First-principles data

According to r2SCAN, Rh₄ZnAl₃ (Im3̄m, no. 229) has a V/N of 13.2 Å3/atom.
According to r2SCAN+U, MgFe₂PdO₆ (R3, no. 146) has a V/N of 10.3 Å3/atom.
At the r2SCAN level, ZrRhAs (F4̄3m, no. 216) shows a V/N of 18.7 Å3/atom.
At the r2SCAN+rVV10 level, CsNa3Ga4Sb16 (P21/m) shows a V/N of 31.5 Å3/atom.
According to r2SCAN+rVV10, TmZr₂Te₃ (P6̄2m, no. 189) has a V/N of 25.1 Å3/atom.
At the rev-vdW-DF2 level, 4Hb-tantalum disulphide shows a V/N of 19.0 Å3/atom. In the lab, TaS2 (Fmm2) shows a volume of 35.06 Å³/atom (diffraction).
According to r2SCAN, TaPd₂Pt (I4/mmm, no. 139) has a V/N of 15.3 Å3/atom.
At the r2SCAN level, LiPd2Be15 (P-6m2) shows a V/N of 9.1 Å3/atom.